BaSrZr<sub>2</sub>O<sub>6</sub> [#123], (001) biaxial strain, ε = +1.5% by PBE0@PBE => computed energy band gap 5.7 eV
ScNO<sub>4</sub> [#82] by mBJ => computed energy band gap 4.4 eV
wurtzite GaP [P63mc], +4.5% biaxial strain in the (11-20) plane, other dimensions held by DFT (LDA) => computed energy band gap 0.7 eV; vs observed: GaP (wurtzite, P63mc): band gap 2.13 eV (nanostructure, 4 K)
Ba2ZrTiO6 [Fm-3m] by hybrid DFT (HSE06) => computed energy band gap 3.9 eV; vs observed: Ba2ZrTiO6 (alloy, Pm-3m): band gap 3.3 eV (diffuse reflectance)
tantalum(V) oxide (Ta<sub>2</sub>O<sub>5</sub>) [#25], uniaxial strain ∥ [100]: -1.5% by DFT (PBEsol) => computed energy band gap 1.8 eV; vs observed: unstrained Ta2O5 (Amm2): band gap 4.0 eV (powder, diffuse reflectance)
CsLaS<sub>2</sub> [#166], (0001)-plane biaxial strain: +3%, cell clamped out of plane by HSE06@PBE => computed energy band gap 3.4 eV
KCuMoN2 [P-4m2], -1% uniaxial strain along [100] by DFT (PBE) => computed energy band gap 0.0 eV
Ge<sub>2</sub>BiSb<sub>3</sub>Te<sub>8</sub> [#8] by DFT (PBE) => computed energy band gap 0.0 eV
Sc<sub>2</sub>BiSbSe<sub>4</sub>Te<sub>2</sub>, two-dimensional (2D) nanosheet, biaxially strained in plane by +1% by hybrid DFT (HSE06) => computed energy band gap 1.7 eV
hexagonal lanthanum(III) oxide [#164], (0001) biaxial strain, ε = +2.25% by GW (G0W0 from PBEsol) => computed energy band gap 5.1 eV; vs observed: unstrained La2O3 (P-3m1): band gap 6.0 eV (indirect, approximate)
CdMgSSe [P3m1] by PBEsol0 => computed energy band gap 2.7 eV
lithium zinc nitride (LiZnN) [#216] by GW (G0W0 from PBE) => computed energy band gap 1.4 eV; vs observed: band gap 1.98 eV (photoacoustic spectroscopy)
Cu<sub>2</sub>PbGeSe<sub>4</sub> [#82], (001) biaxial strain, ε = -4.5% by PBE+D3(BJ) (remark: doubtful: the gap is so narrow that the bands may be crossed or inverted) => computed energy band gap 0.1 eV
Cs2AgSbBr6 [P4/mmm], at 6 GPa by SCAN => computed energy band gap 0.0 eV; vs observed: Cs2AgSbBr6 (double perovskite, Fm-3m) at ambient pressure: band gap 1.64 eV (indirect)
CdMg<sub>2</sub>ZnO<sub>4</sub> [#6], +1.12% [010]/[001] shear strain by HSE06@PBE => computed energy band gap 3.0 eV
4H-carborundum, (0001) biaxial strain, ε = -3% by GFN1-xTB (tight binding) => computed energy band gap 2.2 eV; vs observed: unstrained SiC (4H, P63mc): band gap 3.2 eV (scanning tunnelling spectroscopy)